* DyCuPb [F-43m]: DFT-PBEsol formation energy from the elements -0.39 eV/atom
* 3R-silver indium oxide: GLLB-SC electron effective mass m* 0.33 m₀
* B19 AuTi [Pmma, orthorhombic], uniaxially strained by +1.5% along [010]: DFT-r2SCAN density of states within about 0.2 eV of the Fermi energy 0.766 states/eV per atom, avg. Fermi velocity vF 3.580 10⁵ m/s, DOS spin polarization near EF 1.63 %, largest local magnetic moment (spin contribution) 0.900 Bohr magnetons, elastic strain energy 1.042 meV per atom, uniaxial stress (tension positive) 1.413 GPa [experiment: unstrained AuTi (orthorhombic Pmma): ordered moment 0.15 μB (for Ti, neutron diffraction)]
* Cr3Ga [Pm-3n, cubic]: r2SCAN+SOC density of states within about 0.2 eV of the Fermi energy 0.672 states/eV per atom
* NiRu3 [Pmm2, orthorhombic]: DFT-r2SCAN density of states within about 0.2 eV of the Fermi energy 0.982 states/eV per atom, avg. Fermi velocity vF 3.643 10⁵ m/s
* Hf3In2Ta3 [I4mm, tetragonal]: MACE-MPA-0 (machine-learned potential) (remark: without LO-TO splitting) ω_max(Γ) 134 cm-1
* Ca2O4Re [I4/mmm, tetragonal], using the Ca2MnO4 cell parameters: DFT-r2SCAN average nearest-neighbor distance ⟨dNN⟩ 1.979 Å, ⟨dNN⟩ (Re site, 6-fold coordination) 1.914 Å
* Rb2SrCaAsP [Pm], +3% uniaxial strain along [100], other dimensions held: DFT-r2SCAN electron effective mass m* 0.26 m₀
* Mo4NbNi [Cmmm, orthorhombic], using the NbWMo4 cell parameters: DFT-PBEsol calculated VBM–CBM gap 0.00 eV
* CoIn8 [P-62m, hexagonal], +1.5% equibiaxial strain in (0001): DFT-r2SCAN cell length a 7.908 Å, unit-cell parameter c 3.939 Å, density 7.608 g/cm³, average nearest-neighbor distance ⟨dNN⟩ 2.825 Å, shortest In–neighbor distance in the first coordination shell 2.713 Å, longest In bond length in the first coordination shell 3.231 Å
* AlB2-type plutonium diboride, uniaxially strained by +3% along [0001]: DFT-HSE06 (remark: not the ground state) density of states within about 0.2 eV of the Fermi energy 0.480 states/eV per atom, DOS spin polarization near EF 17.03 %, largest local magnetic moment (spin contribution) 4.397 Bohr magnetons
* BaCu5MgP2 [P4/mmm, tetragonal]: DFT-PBEsol formation energy from the elements -0.38 eV/atom
* SiO2 [P6222], -0.8% uniaxial strain along [0001]: DFT-r2SCAN electron effective mass m* 0.52 m₀ [experiment: SiO2 (amorphous): electron mass 0.5 m_e (film, tunnelling effective mass, thermally grown thin oxide, Fowler-Nordheim tunnelling)]
* STe3TiV [P3m1, trigonal], using the TiTaSTe3 cell parameters: optB86b-vdW density of states within about 0.2 eV of the Fermi energy 0.667 states/eV per atom, DOS spin polarization near EF 50.95 %, largest local magnetic moment (spin contribution) 1.378 Bohr magnetons
* B1 yttrium nitride, +0.8% equibiaxial strain in (110): DFT (LDA) lowest zone-center optical phonon frequency (negative if imaginary) 178.2 cm-1
* PdZn8 [I4/mmm, tetragonal]: MACE-MPA-0 (machine-learned potential) formation energy from the elements -0.15 eV/atom
* CuFeS2 [I-4], +4.5% uniaxial strain along [001]: OFR2 density of states within about 0.2 eV of the Fermi energy 0.201 states/eV per atom, largest local magnetic moment (spin contribution) 3.013 Bohr magnetons [experiment: unstrained CuFeS2 (I-42d): ordered moment 3.85 μB (for Fe)]
* In6O12W [R-3, rhombohedral], +0.8% equibiaxial strain in (10-10): DFT-r2SCAN volume 12.5 A^3/atom [experiment: unstrained In6O12W (R-3): volume 12.19 Å³/atom (diffraction)]
* NbSn4Ta [I422, tetragonal], +4.5% equibiaxial strain in (110): SevenNet-l3i5 (machine-learned potential) volume 23.6 A^3/atom
* Ni8Zn [I4/mmm], -2% uniaxial strain along [110]: SOGGA net magnetization 0.40 μ_B/atom
* GeO6Si2 [C222, orthorhombic]: DFT-PBEsol formation energy from the elements -2.46 eV/atom
* Al4Cr [I4/m, tetragonal], opposite spins on successive (110) layers: vdW-DF-cx density of states within about 0.4 eV of the Fermi energy 0.559 states/eV per atom, largest local magnetic moment (spin contribution) 0.002 Bohr magnetons
* AuNi4Ti [F-43m, cubic], under 7.5 GPa pressure: DFT-r2SCAN density of states within about 0.2 eV of the Fermi energy 0.591 states/eV per atom
* Hf6Ta [I4/mmm, tetragonal]: HISS (remark: doubtful) density of states within about 0.2 eV of the Fermi energy 0.984 states/eV per atom
* In3Al3P5Sb [P3m1]: DFT-r2SCAN cell length a 4.081 Å, unit-cell parameter c 20.24 Å, density 3.995 g/cm³, average nearest-neighbor distance ⟨dNN⟩ 2.467 Å, shortest Al–neighbor distance in the first coordination shell 2.357 Å, longest Al bond length in the first coordination shell 2.648 Å
* N3OTaY2 [Immm, orthorhombic]: r2SCAN+D3(BJ) volume 13.4 A^3/atom
* C16H24Br4CuN2 [C2], on the lattice of C16H24Cl4CuN2: optB86b-vdW+U net magnetization 0.02 μ_B/atom
* FeCo3Ni [P21/m]: MACE-MPA-0 (machine-learned potential) VRH shear modulus G 83.76 GPa, Young's modulus E in the Hill approximation 216.5 GPa, ν (Hill average) 0.293, polycrystalline longitudinal sound velocity 5.742 km s⁻¹, transverse acoustic velocity vT in polycrystalline form 3.109 km s⁻¹, θD from the mean sound velocity 462.1 K
* NaCl-type cadmium telluride, +1.6% [001] uniaxial strain, lateral dimensions fixed: rMS-RPBEl density of states within about 0.2 eV of the Fermi energy 0.466 states/eV per atom, avg. Fermi velocity vF 5.420 10⁵ m/s, elastic strain energy 1.299 meV per atom, uniaxial stress (tension positive) 1.181 GPa
* AlFeReRu [F-43m, cubic], using the MnRuFeAl cell parameters: PBEsol+DMFT max. long-lived d moment (PM state) 1.230 Bohr magnetons, maximum short-time (τ = 0) d-shell moment 1.962 Bohr magnetons, effective mass enhancement 2.465
* CdMg2SnTe4 [C2/m, monoclinic]: DFT-PBEsol formation energy from the elements -0.54 eV/atom
* Cd5HgSe4Te2 [P3m1]: Stillinger-Weber (force field) c44 22.24 GPa, ν (Hill average) 0.288, polycrystalline longitudinal sound velocity 3.600 km s⁻¹, transverse acoustic velocity vT in polycrystalline form 1.965 km s⁻¹, θD from the mean sound velocity 210.6 K